Within Tersoff (force field), wurtzite Si<sub>0.5</sub>Ge<sub>0.5</sub> ((10-10) biaxial strain, ε = +1.6%) is found to have a volume of 21.8 Å³ per atom.

half-Heusler ZrNiSn ((001) biaxial strain, ε = +1%) was studied in GGA-PBEsol, where its volume equals 18.9 Å³ per atom. When unstrained ZrNiSn (F-43m) is measured, the volume is 19.04 Å³/atom (diffraction).